How well do first-principles methods describe Y2Pd2Pb (P4/mbm)?

Lattice constant a: calculated: r²SCAN 7.785 Å; PBEsol 7.709 Å | measured: 7.726 Å (diffraction)
Volume: calculated: vdW-DF-cx 21.97 Å³/atom; PET-OMAD-S (machine-learned potential) 21.77 Å³/atom; PBE 22.87 Å³/atom; PET-OMat-S (machine-learned potential) 22.86 Å³/atom; r²SCAN 22.51 Å³/atom; PBEsol 21.79 Å³/atom | measured: 21.95 Å³/atom (diffraction)
Lattice constant c: calculated: PBEsol 3.666 Å; r²SCAN 3.714 Å | measured: 3.678 Å (diffraction)